First-principles data

In the lab, ZnTe (F-43m) shows a volume of 28.08 Å³/atom (diffraction). Within PBEsol, ZnTe (P63mc) is found to have an average volume per atom of 28.0 Å3/atom.